Calculated properties

1. Cu2InScO4 [P312, No. 149]: PBE crystal density 5.361 g/cm³, mean nearest-neighbour distance 1.925 Å, unit cell dimension a 5.709 Å, c-axis length 11.55 Å
2. alpha-GaN: PBEsol crystal density 6.119 g/cm³, mean nearest-neighbour distance 1.945 Å, unit cell dimension a 3.182 Å, c-axis length 5.184 Å, avg. NN distance at the Ga site (4 neighbors) 1.947 Å [measured: density 6.15 g/cm³ (wurtzite, 300 K), a = 3.189, c = 5.186 Å (hexagonal)]
3. ZnGe4S5 [I4/mmm, No. 139]: PBEsol crystal density 4.629 g/cm³, mean nearest-neighbour distance 2.514 Å, unit cell dimension a 3.754 Å, c-axis length 26.27 Å, avg. NN distance at the Zn site (6 neighbors) 2.586 Å
4. Pb2HfZrO6 [P4/mmm, No. 123]: PBE crystal density 8.933 g/cm³, mean nearest-neighbour distance 2.252 Å, unit cell dimension a 4.169 Å, c-axis length 8.342 Å, avg. NN distance at the Hf site (6 neighbors) 2.080 Å
5. MnNbCl6 [P-31m]: rev-vdW-DF2 crystal density 3.070 g/cm³, mean nearest-neighbour distance 2.426 Å, unit cell dimension a 6.189 Å, c-axis length 5.880 Å, avg. NN distance at the Cl site (2 neighbors) 2.455 Å
6. CrMn2Si [Fm-3m, No. 225]: PBEsol crystal density 7.443 g/cm³, mean nearest-neighbour distance 2.396 Å, unit cell dimension a 5.534 Å, avg. NN distance at the Cr site (8 neighbors) 2.396 Å
7. Sc2AuSn [F-43m, No. 216]: r²SCAN crystal density 7.982 g/cm³, mean nearest-neighbour distance 3.015 Å, unit cell dimension a 6.962 Å, avg. NN distance at the Sc site (8 neighbors) 3.015 Å
8. antiperovskite La3InO: PBEsol crystal density 7.231 g/cm³, mean nearest-neighbour distance 2.712 Å, unit cell dimension a 5.010 Å, avg. NN distance at the La site (2 neighbors) 2.505 Å [measured: a = 5.19 Å (powder)]
9. SnO2 [C222_1, No. 20]: r²SCAN crystal density 3.663 g/cm³, mean nearest-neighbour distance 1.928 Å, unit cell dimension a 5.714 Å, lattice parameter b 9.830 Å, avg. NN distance at the Sn site (4 neighbors) 1.935 Å [measured: SnO2 (tetragonal, hexagonal or orthorhombic): density 6.95 g/cm³]
10. Ba2ZrTiO6 [Fm-3m, No. 225]: PBE crystal density 6.048 g/cm³, mean nearest-neighbour distance 2.197 Å, unit cell dimension a 8.242 Å, avg. NN distance at the Ba site (4 neighbors) 2.914 Å
11. Os2HgZn4Ga [R-3m, No. 166]: PBE crystal density 12.55 g/cm³, mean nearest-neighbour distance 2.643 Å, unit cell dimension a 4.391 Å, c-axis length 21.69 Å, avg. NN distance at the Hg site (8 neighbors) 2.718 Å
12. ScYSi2O7 [C2, No. 5]: PBEsol crystal density 3.759 g/cm³, mean nearest-neighbour distance 1.731 Å, unit cell dimension a 6.689 Å, lattice parameter b 8.675 Å, c-axis length 4.695 Å, lattice angle β of the conventional cell 101.6 deg
13. Ga2Al2SbAs3 [R3m, No. 160]: PBE crystal density 4.464 g/cm³, mean nearest-neighbour distance 2.505 Å, unit cell dimension a 4.141 Å, c-axis length 40.57 Å, avg. NN distance at the Sb site (4 neighbors) 2.618 Å
14. zinc-blende GeC [F-43m], -1.5% biaxial strain in the (110) plane: PBEsol crystal density 6.062 g/cm³, mean nearest-neighbour distance 1.953 Å, shortest bond length from Ge to its first coordination sphere 1.953 Å, maximum distance from Ge to its first-shell neighbors 1.968 Å, out-of-plane strain ε_⊥ for the (110) orientation 0.563 %
15. Sn4SSeTe2 [Pm, No. 6]: rev-vdW-DF2 crystal density 5.986 g/cm³, mean nearest-neighbour distance 2.838 Å, unit cell dimension a 4.627 Å, lattice parameter b 4.284 Å, c-axis length 11.77 Å, lattice angle β of the conventional cell 90.29 deg
16. L12 PtNi3 [Pm-3m]: PBE crystal density 12.62 g/cm³, mean nearest-neighbour distance 2.584 Å, unit cell dimension a 3.655 Å, avg. NN distance at the Pt site (12 neighbors) 2.584 Å [measured: a = 3.65 Å (L1_2)]
17. β-SnS: rev-vdW-DF2 crystal density 5.190 g/cm³, mean nearest-neighbour distance 2.604 Å, unit cell dimension a 4.086 Å, lattice parameter b 11.52 Å, c-axis length 4.102 Å, avg. NN distance at the Sn site (5 neighbors) 2.847 Å [measured: SnS (Pnma): density 5.08 g/cm³ (288 to 298 K)]
18. B2 PtAl [Pm-3m, No. 221], -0.75% (001) biaxial strain: PBE crystal density 12.52 g/cm³, mean nearest-neighbour distance 2.675 Å, shortest bond length from Pt to its first coordination sphere 2.675 Å, maximum distance from Pt to its first-shell neighbors 2.675 Å, out-of-plane strain ε_⊥ for the (001) orientation 1.417 % [measured: unstrained PtAl (P213): density 12.8 g/cm³ (X-ray)]
19. CoFeNi6 [Fm-3m, No. 225]: PBEsol crystal density 9.236 g/cm³, mean nearest-neighbour distance 2.457 Å, unit cell dimension a 6.951 Å, avg. NN distance at the Co site (12 neighbors) 2.457 Å
20. HgPb2TeO6 [Fm-3m, No. 225]: PBE crystal density 9.276 g/cm³, mean nearest-neighbour distance 2.180 Å, unit cell dimension a 8.437 Å, avg. NN distance at the Hg site (6 neighbors) 2.283 Å
21. HfTi3Si4 [Pmc2_1, No. 26]: PBEsol crystal density 5.970 g/cm³, mean nearest-neighbour distance 2.485 Å, unit cell dimension a 3.657 Å, lattice parameter b 10.06 Å, c-axis length 6.570 Å
22. HfTiC2 [P4/mmm]: PBEsol crystal density 9.259 g/cm³, mean nearest-neighbour distance 2.234 Å, unit cell dimension a 3.170 Å, c-axis length 4.468 Å, avg. NN distance at the Ti site (6 neighbors) 2.239 Å
23. AlIr [R-3m, No. 166]: r²SCAN crystal density 12.94 g/cm³, mean nearest-neighbour distance 2.601 Å, unit cell dimension a 2.834 Å, c-axis length 12.13 Å, avg. NN distance at the Ir site (12 neighbors) 2.718 Å [measured: AlIr (Pm-3m): density 13.709 g/cm³ (X-ray)]
24. body-centered cubic Nb: PBEsol crystal density 8.847 g/cm³, mean nearest-neighbour distance 2.830 Å, unit cell dimension a 3.267 Å, avg. NN distance at the Nb site (8 neighbors) 2.830 Å [measured: density 8.6 g/cm³ (wire), a = 3.299 Å (bcc)]